First-principles data

| Crystal | Space group | Case | Method | Volume [Å³ per atom] | measured |
|---|---|---|---|---|---|
| Au1 Ba1 P1 | P6₃/mmc | - | DFT (LDA) | 24.4 | - |
| Cd1 K2 S4 Sn1 | C2 | - | DFT (PBEsol) | 28.0 | - |
| Cd1 K2 P2 Rb2 | R-3m | - | DFT (PBEsol) | 37.1 | - |
| Cu2 Na1 P1 S2 Se2 | Fmm2 | - | PET-OMAD-S (machine-learned potential) | 20.0 | - |
| Ni2 Si2 V1 | I4/mmm | - | MACE-MPA-0 (machine-learned potential) | 12.4 | - |
| Al3 As6 Ga1 In2 | P31m | - | SevenNet-l3i5 (machine-learned potential) | 25.6 | - |
| wurtzite CdSe | P6₃mc | uniaxially strained by -1.5% along [11-20] | DFT (r2SCAN) | 28.7 | unstrained CdSe (P63mc): volume 28.05 Å³/atom (diffraction) |
| MgPt6Pd | Fm-3m | - | DFT (LDA) | 14.7 | - |